Calculated properties

| Formula | Symmetry | System | measured | Functional | Result |
|---|---|---|---|---|---|
| ordered PbS₀.₂Te₀.₄Se₀.₄ | Imm2 | uniaxial strain ε = +1.5% along [010] | - | B1WC | calculated direct band gap 1.002 eV |
| AgCNSe | Pnnm | (010) in-plane biaxial strain of +1.2% | - | PBEsol | m_e* 0.43 m_0 |
| ordered Mg₀.₈Zn₀.₂S | R-3m | - | - | r2SCAN | m_e* 0.38 m_0 |
| β-BaCu₂S₂ | - | - | BaCu2S2 (Pnma): volume 19.51 Å³/atom (diffraction) | r2SCAN | volume 19.1 Å³ per atom |
| ordered AgInS₁.₅Te₀.₅ | C2 | - | - | PET-OMat-S (machine-learned potential) | bulk elastic modulus 46 GPa |
| Ti3GaC | Pm-3m | - | - | SevenNet-l3i5 (machine-learned potential) | volume 14.5 Å³ per atom |
| Zr₄MoCo | I422 | - | - | PBEsol | volume 19.2 Å³ per atom |
| ordered Hg₀.₅Cd₀.₅Se₀.₅Te₀.₅ | P-4m2 | - | - | PBEsol | volume 31.4 Å³ per atom |